How well do first-principles methods describe NaP (P212121)?

### Volume
| source | value | notes |
|---|---|---|
| HSE | 21.35 Å³/atom | calculated |
| LAK | 20.93 Å³/atom | calculated |
| r2SCAN+rVV10 | 20.73 Å³/atom | calculated |
| MACE-MPA-0 (machine-learned potential) | 21.34 Å³/atom | calculated |
| r²SCAN | 21.25 Å³/atom | calculated |
| GGA-PBEsol | 21.14 Å³/atom | calculated |
| measured | 21.60 Å³/atom | diffraction |